Sc2RuCu in Fm-3m, No. 225
functional: LDA
near-Fermi-level density of states (DOS, window half-width ≈ 0.2 eV): 0.566 states/eV per atom
mean Fermi speed: 5.282 10⁵ m/s

HfCo2P2 in I4/mmm, No. 139
functional: PBEsol
near-Fermi-level density of states (DOS, window half-width ≈ 0.2 eV): 0.490 states/eV per atom
spin polarization near the Fermi level: -9.10 %
largest local spin magnetic moment μ_spin: 0.454 μB
E_MAE (easy axis > 0): 0.030 meV atom⁻¹
MAE density (easy axis if positive): 0.397 MJ/m³
atomic orbital magnetic moment (most magnetic element): 0.021 μB

InTe in Pm-3m, No. 221, at 3 GPa
functional: mBEEF
near-Fermi-level density of states (DOS, window half-width ≈ 0.2 eV): 0.596 states/eV per atom
mean Fermi speed: 8.225 10⁵ m/s

UCo2Ni2Sn in Imm2, No. 44
functional: BEEF-vdW
remark: doubtful: the average over energy may be far from the value at the Fermi level itself, and can even change the other way
near-Fermi-level density of states (DOS, window half-width ≈ 0.2 eV): 1.254 states/eV per atom

NiAs-type PtSn in P63/mmc
functional: LDA
near-Fermi-level density of states (DOS, window half-width ≈ 0.2 eV): 0.370 states/eV per atom
mean Fermi speed: 9.676 10⁵ m/s

Sc3O in P6322, +1% biaxial strain in the (0001) plane
functional: PBEsol
near-Fermi-level density of states (DOS, window half-width ≈ 0.2 eV): 1.404 states/eV per atom
strain energy Es: 1.711 meV atom⁻¹
mean in-plane stress σ∥ (positive = tensile): 1.860 GPa

InPbSb in R3m, No. 160, on the lattice of InSnSb
functional: r²SCAN
near-Fermi-level density of states (DOS, window half-width ≈ 0.2 eV): 0.415 states/eV per atom

AlB2-type CrB2
functional: PBEsol
near-Fermi-level density of states (DOS, window half-width ≈ 0.2 eV): 0.866 states/eV per atom
mean Fermi speed: 2.629 10⁵ m/s
spin polarization near the Fermi level: 58.18 %
arithmetic mean of the Voigt and Reuss shear moduli: 141.0 GPa
polycrystalline Young's modulus (Hill): 357.3 GPa
C11: 596.4 GPa
experiment: shear modulus = 175 GPa (single crystal, 300 K, rectangular parallelepiped resonance), Young's modulus = 540 GPa, C11 = 583.7 GPa (single crystal, 300 K, rectangular parallelepiped resonance)

KScNb2O6 in I-42m, No. 121
functional: PBEsol
near-Fermi-level density of states (DOS, window half-width ≈ 0.2 eV): 0.602 states/eV per atom

Mo2NiPt in Pmm2, No. 25, at 2 GPa
functional: r2SCAN+SOC
near-Fermi-level density of states (DOS, window half-width ≈ 0.2 eV): 0.763 states/eV per atom
mean Fermi speed: 3.398 10⁵ m/s

SnTe2 in P63mc, No. 186, -1.5% uniaxial strain along [0001]
functional: r2SCAN+D3(BJ)
near-Fermi-level density of states (DOS, window half-width ≈ 0.2 eV): 0.334 states/eV per atom
strain energy Es: 0.563 meV atom⁻¹
axial stress under uniaxial loading (tensile positive): -0.298 GPa

Ti5V in Amm2
functional: vdW-DF-C09
near-Fermi-level density of states (DOS, window half-width ≈ 0.2 eV): 1.268 states/eV per atom

Co3Ni5 in I-4m2, No. 119
functional: LDA
near-Fermi-level density of states (DOS, window half-width ≈ 0.2 eV): 1.255 states/eV per atom
spin polarization near the Fermi level: -75.06 %
largest local spin magnetic moment μ_spin: 1.619 μB

Ni2Ge in P-62m
functional: LDA
near-Fermi-level density of states (DOS, window half-width ≈ 0.2 eV): 0.340 states/eV per atom

LiS8 in Cm, No. 8, at 1.5 GPa
functional: PBEsol
near-Fermi-level density of states (DOS, window half-width ≈ 0.2 eV): 0.197 states/eV per atom

Fe5Co2Ni in Cmm2, +2% uniaxial strain along [100]
functional: r²SCAN
near-Fermi-level density of states (DOS, window half-width ≈ 0.2 eV): 0.652 states/eV per atom
spin polarization near the Fermi level: -59.83 %
largest local spin magnetic moment μ_spin: 2.737 μB